Computed values

* TiAlN2 (space group No. 59): MACE-MPA-0 (machine-learned potential) shear modulus (Hill average) 159.3 GPa, Young's modulus (Hill average) 393.5 GPa; vs measured: Ti0.5Al0.5N (alloy): Young's modulus = 450 GPa (film, sputtered coating, approximate value, residual stress -1.5 GPa)
* β-yttrium disilicate (space group No. 12): DFT-PBEsol shear modulus (Hill average) 59.34 GPa, Young's modulus (Hill average) 156.6 GPa, Poisson's ratio (Hill average) 0.320, longitudinal speed of sound in a polycrystal 7.447 km/s, transverse speed of sound in a polycrystal 3.836 km/s; vs measured: shear modulus = 65 GPa, Young's modulus = 170 GPa, Poisson's ratio = 0.32
* Nb3AsP2 (space group Cm): PET-MAD-S 1.6 (machine-learned potential) shear modulus (Hill average) 97.33 GPa, Young's modulus (Hill average) 243.9 GPa
* ScIn2GaO6 (space group No. 146): MACE-MPA-0 (machine-learned potential) shear modulus (Hill average) 67.24 GPa, Young's modulus (Hill average) 176.8 GPa, elastic constant C11 272.6 GPa, elastic constant C12 133.3 GPa, elastic constant C13 101.9 GPa, elastic constant C33 226.0 GPa
* VCoGe (space group No. 194): MACE-MPA-0 (machine-learned potential) shear modulus (Hill average) 55.24 GPa, Young's modulus (Hill average) 150.8 GPa, elastic constant C11 331.6 GPa, elastic constant C12 210.9 GPa, elastic constant C13 112.3 GPa, elastic constant C33 219.5 GPa
* In2Ga2Se3Te (space group No. 156): PBE+D3(BJ) (remark: doubtful) shear modulus (Hill average) 13.01 GPa, Young's modulus (Hill average) 33.73 GPa, elastic constant C11 59.11 GPa, elastic constant C12 29.70 GPa, elastic constant C13 11.23 GPa, elastic constant C33 38.55 GPa
* In2GaSb3 (space group No. 119): DFT-PBEsol shear modulus (Hill average) 22.78 GPa, Young's modulus (Hill average) 58.51 GPa, elastic constant C11 78.64 GPa, elastic constant C12 21.83 GPa, elastic constant C13 34.88 GPa, elastic constant C33 66.19 GPa
* CoPt (space group P63/mmc): PET-OMat-S (machine-learned potential) shear modulus (Hill average) 95.67 GPa, Young's modulus (Hill average) 247.7 GPa, elastic constant C11 354.9 GPa, elastic constant C12 145.4 GPa, elastic constant C13 115.7 GPa, elastic constant C33 345.2 GPa; vs measured: CoPt (phase not stated): Young's modulus = 196.13 GPa (tempered after quenching, partly ordered)
* PtPdGeSi (space group No. 6): SevenNet-l3i5 (machine-learned potential) shear modulus (Hill average) 28.72 GPa, Young's modulus (Hill average) 80.69 GPa
* barium iron niobate (space group No. 123): PET-OMat-S (machine-learned potential) (remark: not the ground state) shear modulus (Hill average) 87.53 GPa, Young's modulus (Hill average) 217.0 GPa, elastic constant C11 273.4 GPa, elastic constant C12 89.09 GPa, elastic constant C13 86.11 GPa, elastic constant C33 195.4 GPa
* MoMnN (space group No. 119): MACE-MPA-0 (machine-learned potential) shear modulus (Hill average) 95.50 GPa, Young's modulus (Hill average) 237.9 GPa, elastic constant C11 405.7 GPa, elastic constant C12 116.0 GPa, elastic constant C13 59.98 GPa, elastic constant C33 210.0 GPa
* K2TaSbO6 (space group P4/mmm): PET-OMat-S (machine-learned potential) shear modulus (Hill average) 115.8 GPa, Young's modulus (Hill average) 280.2 GPa
* CsRbMg2I6 (space group No. 187): PET-MAD-S 1.6+D3(BJ) (machine-learned potential) shear modulus (Hill average) 8.32 GPa, Young's modulus (Hill average) 21.43 GPa, elastic constant C11 34.18 GPa, elastic constant C12 11.28 GPa, elastic constant C13 5.69 GPa, elastic constant C33 37.58 GPa
* Ca2FeVO6 (space group P4/mmm): PET-OMat-S (machine-learned potential) shear modulus (Hill average) 74.69 GPa, Young's modulus (Hill average) 190.4 GPa, elastic constant C11 260.5 GPa, elastic constant C12 79.42 GPa, elastic constant C13 88.83 GPa, elastic constant C33 232.5 GPa
* Eu3STe2 (space group No. 164): DFT-r2SCAN shear modulus (Hill average) 28.98 GPa, Young's modulus (Hill average) 70.15 GPa, elastic constant C11 75.51 GPa, elastic constant C12 18.10 GPa, elastic constant C13 27.02 GPa, elastic constant C33 67.92 GPa
* Y4P2Se3 (space group No. 187): MACE-MPA-0 (machine-learned potential) shear modulus (Hill average) 15.54 GPa, Young's modulus (Hill average) 42.60 GPa, elastic constant C11 85.01 GPa, elastic constant C12 56.05 GPa, elastic constant C13 28.07 GPa, elastic constant C33 102.0 GPa
* Na2TaNbO6 (space group No. 123): SevenNet-0 (machine-learned potential) shear modulus (Hill average) 96.78 GPa, Young's modulus (Hill average) 247.5 GPa, elastic constant C11 308.2 GPa, elastic constant C12 173.4 GPa, elastic constant C13 77.70 GPa, elastic constant C33 403.6 GPa
* bcc cobalt: DFT-r2SCAN (remark: doubtful: the cell is unstable against strain in DFT) shear modulus (Hill average) 100.3 GPa, Young's modulus (Hill average) 258.5 GPa, elastic constant C11 275.0 GPa, elastic constant C12 167.3 GPa, elastic constant C44 152.1 GPa, Poisson's ratio (Hill average) 0.288; vs measured: Co (hcp, P63/mmc): shear modulus = 76.4 GPa; Co (phase not stated): Poisson's ratio = 0.31 (polycrystal, derived from measured elastic moduli); Co (α): Young's modulus = 210 GPa (298 K)
* Fe2Pd (space group No. 187): EAM (force field) shear modulus (Hill average) 43.15 GPa, Young's modulus (Hill average) 117.2 GPa, elastic constant C11 213.4 GPa, elastic constant C12 135.8 GPa, elastic constant C13 82.57 GPa, elastic constant C33 213.4 GPa
* ScGaN2 (space group R-3m): DFT-PBE shear modulus (Hill average) 90.66 GPa, Young's modulus (Hill average) 236.4 GPa, elastic constant C11 395.5 GPa, elastic constant C12 126.2 GPa, elastic constant C13 89.47 GPa
* Ga8N5P3 (space group No. 156): PET-OMAD-S+D3(BJ) (machine-learned potential) shear modulus (Hill average) 62.63 GPa, Young's modulus (Hill average) 161.8 GPa, elastic constant C11 209.1 GPa, elastic constant C12 83.76 GPa, elastic constant C13 79.02 GPa, elastic constant C33 271.8 GPa
* RbHgBr3 (space group Pm-3m): PET-OMat-S (machine-learned potential) shear modulus (Hill average) 7.66 GPa, Young's modulus (Hill average) 20.61 GPa, elastic constant C11 36.47 GPa, elastic constant C12 15.00 GPa, elastic constant C44 6.10 GPa, Poisson's ratio (Hill average) 0.345
* vacancy-ordered double perovskite Cs2SnCl6 (space group Fm-3m): DFT-PBEsol shear modulus (Hill average) 6.15 GPa, Young's modulus (Hill average) 15.57 GPa, elastic constant C11 17.31 GPa, elastic constant C12 7.98 GPa, elastic constant C44 7.40 GPa
* Cd2ZnSeTe2 (space group No. 156): Stillinger-Weber (force field) shear modulus (Hill average) 21.34 GPa, Young's modulus (Hill average) 55.86 GPa, elastic constant C11 82.15 GPa, elastic constant C12 35.41 GPa, elastic constant C13 31.09 GPa, elastic constant C33 79.56 GPa